1. hexagonal dicobalt arsenide [P-62m]: r2SCAN log-log slope of magnetic moment versus volume 1.65, K 164 GPa
2. rhombohedral Cr2CAs [R-3m]: r2SCAN log-log slope of magnetic moment versus volume 1.00, K 166 GPa
3. L21 AlTaCo2: r2SCAN log-log slope of magnetic moment versus volume 1.12, K 214 GPa
4. tetragonal Pd9MnCr2 [P4/mmm]: r2SCAN log-log slope of magnetic moment versus volume 0.46, K 167 GPa
5. monoclinic Ga2NiY8 [C2/m]: r2SCAN log-log slope of magnetic moment versus volume 5.56, K 52.0 GPa
6. orthorhombic SnCrZnSe4 [Imma]: r2SCAN log-log slope of magnetic moment versus volume 0.55, K 64.0 GPa
7. tetragonal Pt5Pd3 [P4/mmm]: r2SCAN log-log slope of magnetic moment versus volume 6.71, K 232 GPa
8. rhombohedral VMn3Ag3Se8 [R-3m]: r2SCAN log-log slope of magnetic moment versus volume 0.37, K 62.0 GPa
9. rhombohedral In2Sr2Ba3 [R-3m]: r2SCAN log-log slope of magnetic moment versus volume 0.17, K 18.7 GPa
10. CePtIn [P-62m]: r2SCAN log-log slope of magnetic moment versus volume 1.95, K 91.1 GPa
11. orthorhombic Cu5Ni5Sr2 [Pmmm]: r2SCAN log-log slope of magnetic moment versus volume 4.72, K 111 GPa
12. hexagonal Ga2Mn3Lu3Si [P-62m]: r2SCAN log-log slope of magnetic moment versus volume 0.64, K 81.2 GPa
13. Sr3Ag2Fe2O5S2 [I4/mmm]: r2SCAN log-log slope of magnetic moment versus volume 0.10, K 93.0 GPa
14. tetragonal Cu2NiFe [P4mm]: r2SCAN log-log slope of magnetic moment versus volume 0.51, K 174 GPa
15. tetragonal iron diantimonide [I4/mcm]: r2SCAN log-log slope of magnetic moment versus volume 0.80, K 79.5 GPa; vs experimental value: FeSb2 (orthorhombic marcasite-type, Pnnm): bulk modulus 84 GPa (high-pressure compression experiment)
16. orthorhombic GaZn3Y3 [Imm2]: r2SCAN log-log slope of magnetic moment versus volume -0.44, K 66.5 GPa